Simulation summary

Formula; Symmetry; Case; Theory; Remark; Result; measured
O4 Os1 Rb4; #12; -; GGA-PBEsol; -; largest spin moment on one atom 0.765 μB; -
Cl4 Mn1 Sr1; #10; magnetic configuration: parallel; PBEsol+SOC; -; "largest spin moment on one atom 4.450 μB; largest orbital moment on one atom, in size 0.002 μB"; -
C₈H₅NiS₅; #4; under 3 GPa; HISS; -; largest spin moment on one atom 0.613 μB; -
O4 Ti1 V1; #26; -; r2SCAN+rVV10; -; largest spin moment on one atom 0.838 μB; -
Bi2 Mn1 O6; #162; -; r²SCAN; doubtful: the cell's symmetry or starting geometry may have kept it from a lower structure; largest spin moment on one atom 2.949 μB; -
Cl1 Ho1 O4 Sb2; #123; -; WC; -; largest spin moment on one atom 3.852 μB; -
C₁₀H₂CuF₁₂O₄; #2; -; r2SCAN+D3(BJ)-ATM; -; largest spin moment on one atom 0.660 μB; -
Br1 Mn1 S2 Sb1; #12; (001) in-plane biaxial strain of -2%; HSEsol; -; largest spin moment on one atom 4.531 μB; -
Ca1 F6 Re1; #148; -2.4% uniaxial deformation along [0001]; GGA-PBEsol; -; "largest spin moment on one atom 2.348 μB; median energy of the optical transitions 10.73 eV"; -
Pt2 Re2 Se5 Te3; #156; -; DFT-LDA; doubtful; largest spin moment on one atom 0.001 μB; -
cubic spinel CoFe₂O₄; -; -; GGA-PBEsol; -; largest spin moment on one atom 2.193 μB; -
2H delafossite CuCrO₂; -; moments alternating up-down-up-down; WC; -; "largest spin moment on one atom 2.658 μB; energy relative to the parallel start -2.965 meV per Cr atom"; CuCrO2 (R-3m): ordered moment 2.8 μB (single crystal, for Cr, 5 K, neutron diffraction)